[r2SCAN+rVV10] Sr2PtCu in R3m: Pt 5d PDOS per atom integrated over occupied states = 9.5, centroid of the occupied Pt 5d PDOS (EF = 0) = -3.12 eV, Cu 3d PDOS per atom integrated over occupied states = 9.8, centroid of the occupied Cu 3d PDOS (EF = 0) = -2.85 eV
[r2SCAN meta-GGA] Li6PS5I in Cc: electron DOS effective mass = 0.44 mₑ, conduction band effective density of states Nc at 300 K = 7.3e+18 cm⁻³, energy offset of the second conduction band from the first = 0.64 eV, mh* = 2.4 mₑ, effective hole mass for density of states calculations = 2.7 mₑ, effective density of states in the valence band at 300 K = 1.1e+20 cm⁻³
[r2SCAN meta-GGA] LaNb(PO4)2(SO4) in Cc: average Bader volume of La = 20.2 Å³, average Bader volume of Nb = 9.2 Å³, average Bader volume of P = 2.8 Å³, average Bader volume of S = 3.4 Å³, average Bader volume of O = 16.9 Å³
[r2SCAN meta-GGA] LaSc2Zn in P4/mmm: logarithmic volume derivative of the magnetic moment = 0.55, modulus of hydrostatic compression = 50.2 GPa
[r2SCAN meta-GGA] L21 Pd2HfAl (remark: metallic, and in good metals electrons carry most of the heat): ratio of bulk to shear moduli (K/G) = 7.54, longitudinal acoustic velocity = 4.32 km/s, shear-wave speed cs = 1.45 km/s, Debye sound velocity vD = 1.65 km/s, Debye temperature θD = 194 K, lower limit of lattice thermal conductivity = 0.63 W/(m·K); vs observed: Debye temperature = 182 K (polycrystal, calorimetric, T³ term of the low-temperature heat capacity)
[r2SCAN meta-GGA] ScHfNb2C4 in R3m: absolute value of eQV_zz/h at the hafnium nucleus = 409 MHz, position of the highest-frequency peak in the hafnium NQR spectrum = 87.6 MHz
[r2SCAN meta-GGA] Ba2SrBN3 in P4/mmm: conduction-band effective mass = 0.47 mₑ
[r2SCAN meta-GGA] TiAu4 in Immm: interband ε2 at 3 eV = 23, interband ε2 at 5 eV = 6.6
[r2SCAN meta-GGA] La5Y11O24 in P1: La 5d PDOS per atom integrated over occupied states = 1.2, barycentre of the filled part of the La 5d band referenced to the valence band edge Ev = -1.91 eV, La 4f PDOS per atom integrated over occupied states = 0.2, barycentre of the filled part of the La 4f band referenced to the valence band edge Ev = -1.00 eV, Y 4d PDOS per atom integrated over occupied states = 1.2, barycentre of the filled part of the Y 4d band referenced to the valence band edge Ev = -1.89 eV
[r2SCAN meta-GGA] MoPt3 in Pmmn (remark: metallic, and in good metals electrons carry most of the heat): ratio of bulk to shear moduli (K/G) = 2.78, longitudinal acoustic velocity = 4.80 km/s, shear-wave speed cs = 2.36 km/s, Debye sound velocity vD = 2.66 km/s, Debye temperature θD = 319 K, lower limit of lattice thermal conductivity = 0.86 W/(m·K)
[r2SCAN meta-GGA] Hf3V8In in R3m: EFG Vzz (In) = -0.47 ×10²¹ V/m², EFG asymmetry parameter η at the In site = 0.23, absolute value of eQV_zz/h at the indium nucleus = 8.86 MHz, position of the highest-frequency peak in the indium NQR spectrum = 1.47 MHz
[r2SCAN+rVV10] Rb3AuI2 in Immm: energy separation between the two highest valence bands = 0.61 eV